* CGe2Si5 in I-42m, #121: HSE06 volume 17.6 Å³/atom
* GaSe in Pnnm, #58: r2SCAN formation energy -0.60 eV/atom [measured: GaSe (phase not stated): formation enthalpy -161.2 kJ/mol]
* Ti3Cu in Pm-3n, #223: PET-MAD-S 1.6 (machine-learned potential) volume 15.4 Å³/atom [measured: Ti3Cu (P4/mmm): volume 15.53 Å³/atom (diffraction)]
* Y6CoO12 in R-3, #148, on the lattice of Sc6CoO12: PBEsol density of states within about 0.4 eV of the Fermi level 0.459 states/eV per atom, spin polarisation near the Fermi level -52.32 %, largest spin moment on one atom 1.371 μB
* TiTaMnNi in F-43m, #216, +0.5% biaxial strain in the (001) plane: r2SCAN+SOC volume 13.7 Å³/atom
* Sc2Sb2S3Te3 in R-3m, #166: HSE06+D3(BJ) density of states within about 0.2 eV of the Fermi level 0.249 states/eV per atom
* Ba3Lu4O9 in R3, #146, +1.5% uniaxial strain along [1-100], other dimensions held: PBEsol (remark: without LO-TO splitting) highest zone-center phonon 657 cm-1
* Cu2HgSiSSe3 in Cm, #8: HSE06 computed band gap 1.16 eV
* SrI2 in R-3m, #166: PET-OMAD-S+D3(BJ) (machine-learned potential) volume 40.8 Å³/atom [measured: SrI2 (Pbca): volume 41.45 Å³/atom (diffraction)]
* VHfTaO6 in P42nm, #102: r2SCAN density 8.076 g/cm³, mean distance to the nearest neighbour 2.000 Å, lattice constant a 4.732 Å, lattice constant c 9.299 Å, mean distance from the Hf site to its 6 nearest neighbours 2.080 Å
* Cu2ZnSiS4 in Pc, +1% uniaxial strain along [100]: DD-RSH-CAM computed smallest direct gap 3.646 eV [measured: unstrained Cu2ZnSiS4 (wurtz-stannite, Pmn21): smallest direct gap 3.48 eV (single crystal, E parallel to c, extrapolated to 0 K, piezoreflectance)]
* Li2MnSnSe4 in I-4, #82, -1.5% biaxial strain in the (001) plane: r2SCAN computed band gap 1.80 eV [measured: unstrained Li2MnSnSe4 (orthorhombic): band gap 2.03 eV]
* PtGaSi in F-43m, #216: HSE06 computed band gap 0.00 eV
* Ba3As2O8 in R-3m, #166, on the lattice of Ba3V2O8: HSE06+BSE binding energy of the lowest direct exciton 1.084 eV, refractive index at 589 nm with excitons 1.907
* PdSiS3 in C2/m, #12, -2.25% uniaxial strain along [010]: r2SCAN+rVV10 lowest optical phonon at the zone centre (negative if imaginary) 52.97 cm⁻¹
* Ni in Pm-3n: HSE06 (remark: doubtful: the result may have an error that comes from the set-up or the analysis) lowest optical phonon at the zone centre (negative if imaginary) -442.2 cm⁻¹
* VCr2SiC4 in P3m1: MACE-MPA-0 (machine-learned potential) (remark: without LO-TO splitting) highest zone-center phonon 633 cm-1
* SnSi7Ge2 in Cm, #8: r2SCAN formation energy 0.06 eV/atom
* Cu2MnGeSe4 in I-42m, #121: r2SCAN magnetic moment 0.62 μB/atom
* Ba2SnBiO6 in Fm-3m: vdW-DF-cx formation energy -2.16 eV/atom
* ScZnRhO4 in Imma, #74, +1.5% biaxial strain in the (100) plane: GW (G₀W₀@PBE) computed band gap 1.75 eV
* SiO2 in I4/m, #87: r2SCAN (remark: without LO-TO splitting) highest zone-center phonon 985 cm-1 [measured: SiO2 (P42/mnm): highest zone-centre phonon 966.2 cm⁻¹ (Raman)]
* CaCuO2 in P4/mmm, +1.6% biaxial strain in the (110) plane, other dimensions held: r2SCAN mean distance to the nearest neighbour 2.077 Å, shortest distance from Cu to its first shell of neighbours 1.932 Å, longest distance from Cu to its first shell of neighbours 1.932 Å
* Mg3Sc6Hf2Ti in Cmmm, #65: PET-MAD-S 1.6 (machine-learned potential) volume 23.2 Å³/atom
* TiAl3-type Pd3In in I4/mmm, #139, -1% biaxial strain in the (110) plane: HSE06 (remark: without LO-TO splitting) highest zone-center phonon 204 cm-1
* B4 ZnO, +3% shear strain between [1-100] and [11-20]: BLYP (remark: without LO-TO splitting) highest zone-center phonon 515 cm-1 [measured: unstrained ZnO (P63mc): highest zone-centre phonon 551.7 cm⁻¹ (single crystal, 10 K, inelastic neutron scattering)]
* MnCuZn6 in P4/mmm, #123, -1% biaxial strain in the (001) plane: PBEsol (remark: doubtful: it relaxed to a cell whose proportions differ from the given one's by over 8%) magnetic moment 0.36 μB/atom
* Mg2Ga2Se5 in P-3m1: rev-vdW-DF2 bulk modulus 39 GPa
* MoAu2Ag in P4/mmm: MACE-MPA-0 (machine-learned potential) bulk modulus 149 GPa
* Li2MgZnAs2 in P-4m2, #115: PET-OMat-S (machine-learned potential) volume 18.8 Å³/atom
* Ca3Y in Pm-3m: r2SCAN density 2.154 g/cm³, mean distance to the nearest neighbour 3.848 Å, lattice constant a 5.442 Å, mean distance from the Ca site to its 12 nearest neighbours 3.848 Å
* Sb4SSe3Te2 in R3m, #160: DD-RSH-CAM+SOC computed band gap 0.35 eV